Computed values

magnesium chromate (space group Cmcm, No. 63) / r²SCAN+rVV10 / calculated band gap Eg 2.67 eV
3R-CuRhO₂ / HSE06 hybrid DFT / calculated band gap Eg 2.25 eV; vs experimental value: band gap 1.9 eV (3-layer polytype, powder, absorption edge in diffuse reflectance)
ordered K₀.₅Na₀.₅NO₂ (space group C2/m, No. 12) / HSE06 hybrid DFT / calculated band gap Eg 4.36 eV
GaOF (space group Pna2₁, No. 33) / HSE06 hybrid DFT / calculated band gap Eg 4.70 eV
ThCo₂B₂ (space group I4/mmm, No. 139) / DFT (PBEsol) / calculated band gap Eg 0.00 eV
PbZnTe₂ (space group P3m1, No. 156) / HSE06 hybrid DFT / calculated band gap Eg 1.53 eV
SiHClF₆ (space group P1, No. 1) / HSE06 hybrid DFT / calculated band gap Eg 5.29 eV
NaSeCN (space group R3m) / HSE06 hybrid DFT / calculated band gap Eg 4.14 eV
BaY₂Si₃O₁₀ (space group P2₁/m, No. 11) / HSE06 hybrid DFT / calculated band gap Eg 6.67 eV
ZrPI (space group R-3m) / HSE06 hybrid DFT / calculated band gap Eg 1.06 eV
LiZrAs (space group Pnma, No. 62) / r2SCAN meta-GGA / calculated band gap Eg 0.00 eV
cubic perovskite SrNbO3 (space group Pm-3m) / DFT (PBE) / calculated band gap Eg 0.00 eV
LiAuSe (space group Cmcm) / HSE06 hybrid DFT / calculated band gap Eg 2.36 eV
perovskite-type cadmium metagermanate / HSE06 hybrid DFT / calculated band gap Eg 2.94 eV
ScGaOBr₂ (space group Cmcm, No. 63) / HSE06 hybrid DFT / calculated band gap Eg 3.42 eV
LiCaFeAs₂ (space group P2₁/c, No. 14) / DFT (PBEsol) / calculated band gap Eg 0.00 eV
ThHfN₂ (space group R-3m, No. 166) / r2SCAN meta-GGA / calculated band gap Eg 0.00 eV
InAlO₃ (space group R3c, No. 161) / HSE06 hybrid DFT / calculated band gap Eg 4.12 eV
KMnP (space group P4/nmm, No. 129) / HSE06 hybrid DFT / calculated band gap Eg 2.13 eV
K₄Hf₃Se₁₄ (space group C2/c, No. 15) / HSE06 hybrid DFT / calculated band gap Eg 2.30 eV; vs experimental value: band gap 2.02 eV (optical)
α-molybdenum diboride (space group P6/mmm, No. 191) / r2SCAN meta-GGA / calculated band gap Eg 0.00 eV; vs experimental value: band gap 0 eV (hexagonal, metallic, no gap)
Cs₂PbCl₂F₂ (space group I4/mmm, No. 139) / HSE06 hybrid DFT / calculated band gap Eg 4.36 eV
bismuth telluroiodide (space group P3m1, No. 156) / HSE06 hybrid DFT / calculated band gap Eg 1.70 eV; vs experimental value: band gap 0.36 eV (trigonal polar layered, optical spectroscopy)
Ca₂CdBiAs (space group Cmc2₁, No. 36) / HSE06 hybrid DFT / calculated band gap Eg 0.86 eV
Ba3Zr2O7 (space group I4/mmm) / HSE06 hybrid DFT / calculated band gap Eg 4.69 eV
LiAlSn2As4 (space group Pc), start: r²SCAN / GW (G₀W₀@r²SCAN) / calculated band gap Eg 1.47 eV
NaNO (space group C2/m, No. 12) / HSE06 hybrid DFT / calculated band gap Eg 3.77 eV
calcium zinc oxysulfide (space group P6₃mc, No. 186) / HSE06 hybrid DFT / calculated band gap Eg 4.04 eV; vs experimental value: band gap 3.7 eV (experimental value quoted from Sambrook et al. 2007)
cadmium silicon phosphide chalcopyrite / r²SCAN+rVV10 / calculated band gap Eg 1.54 eV; vs experimental value: band gap 2.2 eV (chalcopyrite, 0 K)
KTaB₂O₆ (space group Pmn2₁, No. 31) / HSE06 hybrid DFT / calculated band gap Eg 5.29 eV
TaV₄C₅ (space group I4/m, No. 87) / r2SCAN meta-GGA / calculated band gap Eg 0.00 eV
scandium bromide (space group R-3, No. 148) / HSE06 hybrid DFT / calculated band gap Eg 4.25 eV; vs experimental value: optical gap 3.5 eV (p to d band edge, approximate, optical absorption)